Calculated properties

Task: estimate the PBEsol+D3(BJ)-ATM result for CO2 (P42/mnm) (at 2 GPa).
Answer: lowest optical phonon at the zone centre (negative if imaginary) 119.6 cm⁻¹

Task: estimate the HSE result for Mg4Sc6HfZr (I4/mmm) (-2% biaxial strain in the (001) plane) (remark: doubtful).
Answer: energy relative to the unstrained cell 3.531 meV/atom

Task: estimate the GGA-PBEsol result for MoFeIrGe (F-43m) (remark: not the ground state).
Answer: formation energy -0.06 eV/atom

Task: estimate the r²SCAN-L result for CrGeAl2 (I4/mmm).
Answer: density of states within about 0.4 eV of the Fermi level 0.487 states/eV per atom and largest spin moment on one atom 2.417 μB

Task: estimate the HSE result for B1 zinc monoxide (uniaxially strained by -1.5% along [111], zero transverse strain).
Answer: mean electron effective mass 0.23 m_e
Measurements on unstrained ZnO (P63mc) find an electron mass of 0.3 m_e.

Q: What does TASK give for C4Cl6 (C2/m)?
A: The mean electron effective mass is 2.47 m_e.

Task: estimate the rVV10 result for C2H6Zn (P2_1/c) (at 1 gigapascals).
Answer: calculated smallest direct gap 4.107 eV

Task: estimate the PET-MAD-S 1.6 (machine-learned potential) result for Ga3Y (Pm-3m) (biaxial ε∥ = -2%, (001) plane).
Answer: volume 18.7 Å³/atom

Q: What does GGA-PBEsol give for ScY3O6 (R3)?
A: The mean electron effective mass is 0.65 m_e.

Task: estimate the PET-MAD-S 1.6 (machine-learned potential) result for Sn4Cd4SeSTe6 (P-1).
Answer: bulk modulus 46 GPa

Q: What does rev-vdW-DF2 give for PtTi4S10 (C2/m) (biaxial ε∥ = +1%, (001) plane)?
A: The volume is 19.1 Å³/atom.

Q: What does r²SCAN give for CdPbS2 (P3m1)?
A: The density is 5.318 g/cm³, the mean distance to the nearest neighbour is 2.617 Å, the lattice constant a is 4.197 Å, the lattice constant c is 7.854 Å and the mean distance from the S site to its first shell of neighbours is 2.649 Å.

Task: estimate the r²SCAN result for YGdP2 (R-3m).
Answer: density of states within about 0.2 eV of the Fermi level 0.079 states/eV per atom, spin polarisation near the Fermi level 29.29 % and largest spin moment on one atom 6.790 μB

Q: What does PBEsol+SOC give for NbRh3 (P63/mmc)?
A: The density of states within about 0.2 eV of the Fermi level is 0.649 states/eV per atom.

Q: What does HSE give for a nanosheet of ordered SnSe0.75Te0.25?
A: The electron affinity is 3.17 eV.

Task: estimate the PBEsol+DMFT result for CoFeCrYC (Pmmm) (biaxial ε∥ = -1.5%, (001) plane).
Answer: calculated band gap 0.00 eV